Computed values

Task: estimate the DFT (r2SCAN) result for a F$_{O}$ center (2-fold site) in Ba$_{5}$V$_{5}$O$_{14}$ in P$\bar{3}$m1 (1 out of 14).
Answer: a-axis lattice constant 5.787 Å, c-axis lattice parameter 12.09 Å, mean distance between the dopant and the closest atom 1.911 Å and relative change in mean atomic volume 0.952 %

Task: estimate the DFT (r2SCAN) result for a Tl$_{Al}$ center (site 2 of 2) in La$_{5}$InAl$_{4}$ in P4/mmm (1 out of 16).
Answer: a-axis lattice constant 3.837 Å, c-axis lattice parameter 19.41 Å, mean dopant-site bond length (CN = 8) 3.375 Å and relative change in mean atomic volume 0.737 %

Q: What does DFT (r2SCAN) give for Ga4PAsSb2 in I-4?
A: The a-axis lattice constant is 5.855 Å and the c-axis lattice parameter is 11.61 Å.

Task: estimate the DFT (r2SCAN) result for Ga substituting for Zn (next to 4 Ru and 8 Zn) in RuAg2Zn5 in C2/m (1 in 20).
Answer: a-axis lattice constant 5.486 Å, b-axis length 5.487 Å, c-axis lattice parameter 8.200 Å, mean dopant-site bond length (CN = 12) 2.691 Å and relative change in mean atomic volume 0.252 %

Task: estimate the r²SCAN+D3(BJ) result for HfTe$_{2}$ (hafnium(IV) telluride) in R$\bar{3}$m.
Answer: a-axis lattice constant 3.964 Å, c-axis lattice parameter 20.86 Å, calculated density 7.609 g/cm3, mean nearest-neighbour distance 2.878 Å and mean interlayer distance 6.955 Å

Q: What does DFT (r2SCAN) give for a P$_{Si}$ center (site 6 of 8) in Sn$_{3}$GeSi$_{8}$ in P3m1 (1 out of 24)?
A: The a-axis lattice constant is 4.064 Å, the c-axis lattice parameter is 19.85 Å, the mean dopant-site bond length (CN = 4) is 2.488 Å and the relative change in mean atomic volume is -0.246 %.

Q: What does DFT (r2SCAN) give for a Si$_{N}$ center in InGaNSb in Pmn2$_{1}$ (1 out of 8)?
A: The a-axis lattice constant is 3.894 Å, the b-axis length is 6.931 Å, the c-axis lattice parameter is 6.494 Å, the mean distance between the dopant and the closest atom is 2.312 Å and the relative change in mean atomic volume is 3.274 %.

Q: What does DFT (r2SCAN) give for NbSeI in F$\bar{4}$3m?
A: The a-axis lattice constant is 10.89 Å, the calculated density is 6.140 g/cm3, the mean nearest-neighbour distance is 2.704 Å and the closest atom–atom distance is 2.540 Å.
In experiments on it, a = 10.76 Å (diffraction).

Task: estimate the hybrid DFT (HSE06) result for a Cr$_{Si}$ center in magnesium metasilicate post-perovskite (8.33% Cr doping).
Answer: a-axis lattice constant 2.692 Å, b-axis length 9.100 Å, c-axis lattice parameter 6.671 Å, mean dopant-site bond length (CN = 6) 1.888 Å and relative change in mean atomic volume 1.034 %

Task: estimate the DFT (r2SCAN) result for a Zn$_{Hg}$ center in Cs$_{2}$HgF$_{5}$ in P4/mmm (1 out of 4).
Answer: a-axis lattice constant 6.379 Å, c-axis lattice parameter 4.486 Å, mean dopant-site bond length (CN = 6) 1.988 Å and relative change in mean atomic volume -2.296 %

Task: estimate the DFT (r2SCAN) result for BaAu2GaGe in Cmme.
Answer: a-axis lattice constant 6.534 Å, b-axis length 6.553 Å and c-axis lattice parameter 10.60 Å

Q: What does DFT (r2SCAN) give for a Si$_{C}$ center (site 3 of 3) in Cu$_{2}$C$_{3}$S$_{3}$ in P$\bar{1}$ (1 out of 12)?
A: The a-axis lattice constant is 4.026 Å, the b-axis length is 7.951 Å, the c-axis lattice parameter is 8.315 Å, the mean dopant-site bond length (CN = 2) is 1.804 Å and the relative change in mean atomic volume is 2.177 %.